According to GW (G0W0 from PBE), layered hexagonal AlN (space group P63/mmc) has a calculated direct gap Eg,dir of 4.749 eV. Experimentally, AlN (F-43m) has a smallest direct gap of 5.93 eV (film, spectroscopic ellipsometry).
According to PET-OMat-S (machine-learned potential), Sr2MgIrO6 (space group Fm-3m) (under biaxial strain of -3.6% in the (001) plane, other dimensions fixed) (remark: not the ground state) has an elastic strain energy of 35.70 meV/atom and a half-trace of the in-plane stress tensor (compression negative) of -13.89 GPa.